Calculated properties

Crystal & Space group & Case & Functional & Remark & Computed minimum direct band gap [eV] & observed \\
\hline
Fe1 La4 S10 Sb2 & No. 57 & - & r2SCANh & - & 1.61 & - \\
TbN & Fm-3m & - & B3LYP & 4f levels left out & 1.68 & - \\
strontium thiogallate (SrGa$_2$S$_4$) & No. 70 & based on the r2SCAN crystal structure & DD-RSH-CAM with spin-orbit coupling & - & 4.82 & - \\
Cd3 Cs2 Te4 & No. 72 & at the r2SCAN+rVV10 geometry & G0W0 from r2SCAN & - & 2.98 & band gap = 2.45 eV (single crystal, direct, undoped) \\
BiCu$_3$O$_2$(SeO$_3$)$_2$Cl francisite & - & - & HSEsol & - & 3.28 & - \\
Bi2 O6 Sr1 & No. 162 & based on the r2SCAN crystal structure & QSGW with the vertex & - & 3.86 & - \\
α-niobium dioxide & No. 88 & - & r2SCANh & - & 1.48 & - \\
fangite (Tl$_3$AsS$_4$) & - & at the r2SCAN+rVV10 geometry & DD-r2SCANH with spin-orbit coupling & - & 2.42 & band gap = 1.8 eV \\
zincblende gallium(III) nitride & - & - & RPBE & - & 1.44 & band gap = 3.23 eV (cubic, 300 K) \\
Ba2 In2 Se5 & No. 61 & - & r2SCAN0 & - & 3.37 & - \\
Na2Zn3(SeO3)4 & C2/c & - & PBE0 & - & 6.08 & - \\
Ag2 Nb1 P2 S8 & No. 62 & - & r2SCAN+D3 & - & 1.90 & - \\
Bi2 Ca1 Mg2 & No. 164 & - & r2SCANh & - & 1.48 & - \\
monazite europium(III) phosphate & - & - & HSEsol & - & 3.09 & - \\
Ag2 Ba1 S4 Sn1 & No. 23 & - & vdW-DF-cx & - & 0.73 & - \\
ferroselite (iron diselenide) & - & - & vdW-DF3-opt2 & - & 0.86 & - \\
chalcopyrite cadmium tin phosphide & - & at the r2SCAN+rVV10 geometry & DD-RSH-CAM with spin-orbit coupling & - & 1.21 & band gap = 1.17 eV (chalcopyrite, 298 K, direct) \\
delafossite cuprous chromite & - & - & r2SCANh & - & 3.15 & smallest direct gap = 3.24 eV (powder, 295 K, diffuse reflectance) \\
caesium chromate (Cs$_2$CrO$_4$) & No. 62 & - & B3LYP & - & 4.99 & - \\
Mo4 O15 Y2 & No. 14 & based on the r2SCAN crystal structure & CAM-B3LYP & - & 8.03 & - \\
Bi1 O12 P3 Pb3 & No. 9 & based on the r2SCAN crystal structure & HSE & - & 5.11 & - \\
Cd1 Ge2 Na2 S6 & No. 9 & based on the r2SCAN crystal structure & HISS & - & 3.96 & - \\
uvarovite (Ca$_3$Cr$_2$Si$_3$O$_{12}$) & - & - & PBE0 & - & 6.19 & - \\
Rb2Cu2TiS4 & P42/mcm & on the r2SCAN structure & DD-RSH-CAM with spin-orbit coupling & - & 3.95 & - \\
wurtzite CdS & P63mc & on the r2SCAN+rVV10 structure & QSGW & - & 3.07 & band gap = 2.42 eV \\
Ga2 Ge1 Na2 S6 & No. 43 & based on the r2SCAN crystal structure & r2SCAN0 & - & 4.85 & band gap = 3.29 eV (orthorhombic) \\
Ce1 K2 O8 P2 & No. 141 & - & LAK & - & 1.77 & Ce1 K2 O8 P2 (P21/c): band gap = 2.46 eV (optical absorption) \\
Al1 O8 Te2 V1 & No. 14 & at the r2SCAN+rVV10 geometry & HISS & - & 4.46 & band gap = 2.9 eV (UV-vis diffuse reflectance) \\
Mg3 N4 Si1 Sr1 & No. 88 & - & HSE & - & 4.15 & - \\
CdCl2-type cobalt(II) chloride & - & - & B3LYP & it relaxed far from the starting structure & 4.18 & optical gap = 3.35 eV (single crystal, charge-transfer absorption edge) \\
sillenite bismuth silicon oxide & - & based on the r2SCAN crystal structure & mTASK & - & 4.27 & - \\
tetragonal barium tungstate & - & based on the r2SCAN crystal structure & G0W0 from PBE & - & 7.18 & - \\